formula, space group, case, experiment, functional, result
NaSb, #62, -, -, r2SCAN meta-GGA, net magnetic moment μ 0.0 μ_B/atom
Li₂BeGe, #216, -, -, r2SCAN+rVV10, average volume per atom 12 Å3/atom
AlTa₃O₆, #193, -, -, r2SCAN meta-GGA, ΔHf -2.7 eV atom⁻¹
MgWSiN4, R-3, -, -, r2SCAN meta-GGA, net magnetic moment μ 0.0 μ_B/atom
ordered Hf₀.₅Zr₀.₅O₂, #119, temperature: 300, -, "Boltzmann equation in PET-MAD, on a structure that the potential relaxed and DFT didn't", "MLIP-BTE fraction of phonon thermal conductivity arising from intermode tunneling at 300 K 3.25 %; MLIP-BTE ratio of four-phonon to total scattering for heat-conducting modes at T = 300 K 10.3 %; mean free path above which phonons carry half of the heat at 300 K (Boltzmann transport, machine-learned potential) 28.7 nm; aa component of the lattice thermal conductivity tensor at 300 K (phonon Boltzmann equation, ML interatomic potential) 14.41 W m-1 K-1; lattice contribution to the thermal conductivity along b at 300 K (Boltzmann transport, ML interatomic potential) 14.41 W m-1 K-1; κL along c at 300 K (MLIP-BTE) 4.53 W m-1 K-1"
LaTiN₂, #129, -, -, r2SCAN meta-GGA, theoretical density 6.21 g/cm^3; decomposition energy (negative if stable) 56 meV per atom; cohesive energy Ec 6.23 eV atom⁻¹; N(EF) 0.33 per eV per atom
Au₂InAlTe₄ (010), #23, -, -, r2SCAN meta-GGA, E_surf 0.1 J/m2
chalcopyrite zinc germanium arsenide, #122, -, volume = 22.40 Å³/atom (diffraction), r2SCANh, average volume per atom 22 Å3/atom
V3GeC2, P63/mmc, -, -, r2SCAN meta-GGA, "root-mean-square Fermi speed ⟨v_F²⟩^(1/2) 2.76 10⁵ m/s; a-axis plasma energy ħω_p 3.97 eV; ωp,b 3.97 eV; c-axis plasma frequency 2.83 eV"
CuAlSi₂As₄, #82, start: r²SCAN, -, G₀W₀@r2SCAN, smallest direct quasiparticle gap from G0W0 on top of r2SCAN 1.43 eV; lowest direct bandgap relative to the fundamental bandgap (one-shot GW from r2SCAN) 0.00 eV
In₂WN₄, #91, -, -, r2SCAN+rVV10, ΔHf -0.2 eV atom⁻¹
ilmenite sodium antimonate, -, -, -, r2SCAN meta-GGA, modulus of rigidity 42.8 GPa; elastic modulus (E) 110 GPa
wurtzite aluminum nitride, -, "wavelength: 193, thickness: 2000, diameter: 80, bias: 5, gap: HSE06, bands: semilocal", -, "HSE06, without spin-orbit coupling", calculated photodiode band gap 5.60 eV
ZnRuS₄ (10-1), #14, -, -, r2SCAN meta-GGA, E_surf 0.9 J/m2
ReRuB₄, #187, -, -, G₀W₀@r2SCAN, "hot-electron lifetime at 2 eV (G0W0) 10.1 fs; electron λ_inel (2 eV, G₀W₀) 5.4 nm; electron λ_inel (5 eV, G₀W₀) 1.8 nm; inelastic scattering length of holes at 2 eV in the G0W0 approximation 5.1 nm"
AlW₆O₁₅F₆, #148, -, -, r2SCAN meta-GGA, calculated band-gap energy 0.0 eV